| Crystal | Space group | System | measured | Theory | Result |
|---|---|---|---|---|---|
| Ba2MgAl7 | P-4m2 | (111) surface | - | r²SCAN+rVV10 | surface energy per unit area 1.0 J m⁻² |
| Ag2CdSnSe3S | Cm | - | - | r²SCAN+rVV10 | ρ_calc 5.58 g/cm3; energy above the lowest-energy combination of other phases 18 meV/atom; cohesive energy per atom 3.18 eV per atom |
| tetragonal YC2 | I4/mmm | - | volume 13.95 Å³/atom (diffraction) | GGA-PBEsol | mean atomic volume 13 A^3/atom |
| Ga3Zr2 | Fdd2 | - | volume 17.85 Å³/atom (diffraction) | r²SCAN | mean atomic volume 18 A^3/atom |
| BeTaB (11-24) | P6_3/mmc | - | - | r²SCAN | workfunction 4.5 eV |
| MgSHI | P6_3mc | - | - | HSE | computed electronic band gap 4.3 eV |
| Tl3GeTe3 (110) | P-1 | - | - | r²SCAN+rVV10 | ionization potential 4.6 eV |
| InSbSe | P-3m1 | neutral In vacancy | - | r²SCAN+rVV10 | vacancy-induced change in total magnetic moment 0.00 μ_B |